| crystal | space group | system | theory | calculated smallest valence-to-conduction band gap at the same k-point [eV] | measured |
|---|---|---|---|---|---|
| scandium tantalum niobium oxide (Sc$_{2}$TaNbO$_{8}$) | I$\bar{4}$ | - | PBE0 | 6.107 | - |
| AgNbO$_{3}$ (silver niobate) | Pm$\bar{3}$m | - | PW91 | 1.649 | AgNbO3 (Pbcm): band gap 2.8 eV (polycrystal, UV-vis absorption) |
| Li2ZnOSe | P4/mmm | -1.2% uniaxial strain along [100] | r²SCAN | 0.920 | - |
| scandium aluminum nitride (ScAlN$_{2}$) | P4/mmm | - | PW91 | 0.713 | - |
| Cd$_{2}$B$_{2}$O$_{5}$ (cadmium pyroborate) | P$\bar{1}$ | - | GGA-PBE | 2.463 | - |
| barium hafnium tin oxide (Ba$_{3}$HfSn$_{2}$O$_{9}$) | P4/mmm | - | HSE06@PBE | 3.449 | - |
| Na6CdI8 | Fm-3m | - | HSE | 3.654 | - |
| vacancy-ordered double perovskite potassium hexachlorostannate | Fm$\bar{3}$m | - | GGA-PBEsol | 2.342 | - |
| HfZrO$_{3}$Te | - | isolated sheet, +1% uniaxial strain along the shortest lattice vector | HSE06@PBE | 1.671 | - |
| yttrium scandium indium nitride (YSc$_{2}$InN$_{4}$) | P1 | - | PBE0 | 2.530 | - |
| calcium gallium arsenide (Ca$_{5}$Ga$_{2}$As$_{6}$) | Pbam | - | HSE06@PBE | 0.731 | - |
| K3NaCr2O8 | P-3m1 | -2% uniaxial strain along [0001] | GGA-PBE | 2.923 | - |
| GeF$_{2}$ (germanium difluoride) | Pnma | - | GGA-PBE | 4.003 | - |
| YSc4InN6 | Cm | +1% biaxial strain in the (100) plane | GGA-PBEsol | 0.481 | - |
| potassium tin arsenide (K$_{2}$SnAs$_{2}$) | Ibam | - | HSE06@PBE | 1.696 | - |
| rock-salt strontium sulfide | - | - | PBE+D3 | 3.336 | smallest direct gap 4.83 eV (NaCl type, single crystal, 2 K, direct gap at X point) |
| TiO$_{2}$ (titanium dioxide) | P3$_{1}$21 | - | HSEsol | 5.044 | TiO2 (anatase, I41/amd): smallest direct gap 3.5 eV |
| aluminum indium phosphide (AlIn$_{3}$P$_{4}$) | P$\bar{4}$3m | - | GW (G0W0@PBE) | 1.997 | AlIn3P4 (alloy, P63mc): band gap 2.05 eV (nanostructure, 300 K, cathodoluminescence) |
| magnesium zinc selenide (MgZnSe$_{2}$) | P6$_{3}$mc | at p = 2 GPa | HSE06@PBE | 2.930 | - |
| Ge$_{3}$SeTe$_{2}$ | C2/m | - | HSE03 | 0.422 | - |
| Al$_{2}$AsSb | P$\bar{4}$m2 | - | GW (G0W0@PBE) | 1.393 | - |
| magnesium tin zinc oxide (MgSnZn$_{2}$O$_{4}$) | P$\bar{4}$2m | -0.8% [001] uniaxial strain | mBJ | 1.673 | - |
| rutile HfO2 | P42/mnm | - | GW (G0W0@PBE) | 5.489 | HfO2 (monoclinic, P21/c): smallest direct gap 5.61 eV (powder, 300 K, diffuse reflectance) |
| Pb6S5Se | C2/m | - | GLLB-SC | 0.827 | - |
| LaPtBi (lanthanum platinum bismuthide) | F$\bar{4}$3m | keeping the LuPtBi lattice | HSE | 1.087 | - |
| indium gallium aluminum nitride (In$_{3}$GaAl$_{2}$N$_{6}$) | Cm | -1% [100] uniaxial strain | HSE06@PBE | 1.823 | - |
| Tl$_{2}$AlGaSe$_{2}$Te$_{2}$ | - | isolated sheet | HSE06+D3(BJ) | 1.532 | - |
| Al2Te3 | Cc | - | PBE0@PBE | 2.756 | Al2Te3 (hexagonal, P63mc): band gap 2.2 eV |
| TiPt$_{2}$S$_{2}$Se$_{4}$ | - | isolated sheet, +2% uniaxial strain along the shortest lattice vector | HSE | 1.627 | - |
| Ta$_{2}$O$_{5}$ (tantalum pentoxide) | Cmmm | - | GGA-PBEsol | 2.772 | Ta2O5 (Amm2): band gap 4.0 eV (powder, diffuse reflectance) |
| GeS$_{2}$ (germanium disulfide) | P4$_{2}$/nmc | - | B3PW91 | 2.670 | - |
| InGa3Se2S2 | P3m1 | -2.25% biaxial strain in the (0001) plane | GW (G0W0@PBE) | 2.379 | - |